Simulation summary

Task: estimate the PBE result for CsMnI3 (cesium manganese triiodide) (P63/mmc, #194) (+2% biaxial strain in the (0001) plane).
Answer: net magnetic moment 0.00 μB per atom

Task: estimate the PBEsol result for KCrSe2 (R3m, #160).
Answer: net magnetic moment 0.75 μB per atom
In experiments on KCrSe2 (R-3m), the saturation moment per atom is 0.6825 μB (in a saturating field, 2 K, vibrating-sample magnetometry).

Q: What does PBE give for A15 vanadium-gallium (+5.4% shear strain between [001] and [110])?
A: The net magnetic moment is 0.00 μB per atom.

Q: What does revTPSS give for MnSiCO (Cm, #8) (+0.75% biaxial strain in the (001) plane)?
A: The net magnetic moment is 0.00 μB per atom.